In the lab, MgMoO4 (C2/m) shows a band gap of 4.97 eV (single crystal, optical absorption edge). Within HSE, beta-MgMoO₄ is found to have a calculated lowest direct bandgap of 5.22 eV and a calculated electronic band gap E_g with SOC included of 5.18 eV.
Within MS2, Rb₂Si₄O₉ (P1̄) is found to have a calculated lowest direct bandgap of 4.93 eV.
In the lab, NbSbO4 (Pna21) shows a band gap of 3.1 eV (powder). Within HSE, stibiocolumbite (NbSbO₄) is found to have a calculated lowest direct bandgap of 3.82 eV and a calculated electronic band gap E_g with SOC included of 3.71 eV.
In experiments on SiC (cubic, F-43m), the smallest direct gap is 6.0 eV (300 K). Within HSE, SiC (Pa3̄) is found to have a calculated lowest direct bandgap of 2.19 eV.
KGe2TaO7 (P-31c) was studied in HSE, where its calculated lowest direct bandgap equals 5.94 eV.
Ca3(BO3)P (P63/mmc) was studied in HSE, where its calculated lowest direct bandgap equals 3.30 eV.
Within HSE, CaSmAlTiO₆ (Pc) (remark: 4f levels left out) is found to have a calculated lowest direct bandgap of 4.96 eV and a calculated electronic band gap E_g with SOC included of 4.94 eV.
Within HSE, Sb₄As₂Se₃ (C2/m) is found to have a calculated lowest direct bandgap of 0.10 eV and a calculated electronic band gap E_g with SOC included of 0.00 eV.
Within HSE, GaAl4P5 (P21) is found to have a calculated lowest direct bandgap of 2.91 eV.
Ag₂Cd₂P₃S₉ (R32) was studied in HSE, where its calculated lowest direct bandgap equals 2.86 eV, its mass density equals 3.31 g/cm3 and its E_compound − E_competing phases equals 7 meV atom⁻¹.
Within r²SCAN, La₂CuAlO₆ (Pmna) is found to have a calculated lowest direct bandgap of 0.88 eV.
Li₂SrBr₄ (C2/m) was studied in r²SCAN, where its calculated lowest direct bandgap equals 5.17 eV.
La2Pt2O5 (P42/m) was studied in HSE, where its calculated lowest direct bandgap equals 3.28 eV.
Cd4SiTe6 (Cc) was studied in HSE, where its calculated lowest direct bandgap equals 1.11 eV.
Within HSE, CaZnS2 (P63mc) is found to have a calculated lowest direct bandgap of 2.85 eV.
As measured, KMgBO3 (P213) has a density of 2.543 g/cm³ (powder, X-ray density, X-ray diffraction). Within HSEsol, KMgBO₃ (P2₁3) is found to have a calculated lowest direct bandgap of 6.39 eV, a mass density of 2.62 g/cm3 and an E_compound − E_competing phases of 4 meV atom⁻¹.
Within r²SCAN, RuTaO₄ (P2₁2₁2) is found to have a calculated lowest direct bandgap of 0.44 eV.
Measurements on Ta2O5 (Amm2) find a band gap of 4.0 eV (powder, diffuse reflectance). Measurements on Ta2O5 (orthorhombic) find a band gap of 4.1 eV. Measurements on Ta2O5 (rhombic) find a density of 8.2 g/cm³. Ta₂O₅ (C2/m) was studied in HSE, where its calculated lowest direct bandgap equals 3.65 eV, its calculated electronic band gap E_g with SOC included equals 3.10 eV, its mass density equals 7.45 g/cm3 and its E_compound − E_competing phases equals 13 meV atom⁻¹.
CaCu₂O₄ (Ibam) was studied in HSE, where its calculated lowest direct bandgap equals 2.80 eV.
Ag₃TaS₄ (P4̄3m) was studied in HSE, where its calculated lowest direct bandgap equals 3.38 eV and its mass density equals 4.51 g/cm3.
Sb₂TeSe₂ (R3m) was studied in HSE, where its calculated lowest direct bandgap equals 0.65 eV.
Experimentally, La4Ti3O12 (R-3) has a band gap of 3.95 eV (powder, diffuse reflectance onset). La₄Ti₃O₁₂ (R3̄) was studied in HSE, where its calculated lowest direct bandgap equals 4.65 eV, its mass density equals 6.37 g/cm3 and its E_compound − E_competing phases equals 28 meV atom⁻¹.
When ScBO3 (R-3c) is measured, the density is 3.45 g/cm³ (calcite type). Within HSEsol, calcite-type ScBO3 (R-3c) is found to have a calculated lowest direct bandgap of 6.33 eV, a mass density of 3.52 g/cm3 and an E_compound − E_competing phases of 10 meV atom⁻¹.
Within r2SCAN+U+rVV10, Cu₉O₈(O₂) (P1̄) is found to have a calculated lowest direct bandgap of 0.87 eV.